crystal, symmetry, case, experiment, theory, remark, result
Al4TeSe2S, "P3m1, No. 156", [1-100]–[0001] shear strain: +2.25%, -, HSEsol, -, calculated E_gap 1.22 eV
MnSnTa2O8, "C2/m, No. 12", -, -, PW91, -, magnetic moment 0.42 Bohr magnetons per atom
Mn6AuAlC2, P4/mmm, -, -, AM05, -, electronic DOS g(E_F) 0.772 states/eV per atom; spin polarization around the Fermi energy -2.80 %; maximum atom-resolved spin moment 3.102 μB
Nb2Se3Te, "P-3m1, No. 164", "P-3m1 ordering, 20% unlike pairs", -, SevenNet-0 (machine-learned potential), doubtful: it includes the strain energy of another functional's geometry, E_f -0.74 eV/atom
Ga2O3, "R-3, No. 148", -, "Ga2O3 (C2/m): volume = 10.44 Å³/atom (273 K, diffraction)", GFN1-xTB (tight binding), -, volume 10.8 Å³ per atom
VMnO3, "R32, No. 155", -, -, RPBE, -, magnetic moment 1.20 Bohr magnetons per atom
In2O, "Pn-3m, No. 224", -, -, HSE03, -, calculated E_gap 0.00 eV
GaAlN2, "P3m1, No. 156", -, -, HSE06@PBE, -, calculated E_gap 4.22 eV
Pb3S2Se, "P-3m1, No. 164", -, -, PBEsol, -, modulus of rigidity (Hill average) 32.11 GPa; Young's modulus (Voigt–Reuss–Hill average) 81.32 GPa; C11 98.96 GPa; C12 30.03 GPa; C13 45.31 GPa; C33 82.98 GPa
ZrS2, "Pca21, No. 29", -, -, LDA, "doubtful: the k-points may have missed a band edge, or a crossing of bands", effective mass of electrons 0.85 mₑ
zincblende GaAs, -, -3% equibiaxial strain in (001), -, MACE-MPA-0 (machine-learned potential), -, lowest optical-branch frequency at the BZ center (negative for an imaginary mode) 252.9 cm⁻¹
ZrTiGeSi3, "C2, No. 5", +2% equibiaxial strain in (001), -, LDA, -, lattice parameter a 5.039 angstrom; unit-cell edge length b 8.607 angstrom; lattice parameter c 5.012 angstrom; D_calc 5.228 g cm⁻³; mean nearest-neighbor separation 2.595 angstrom; minimum first-shell distance around Si 2.577 angstrom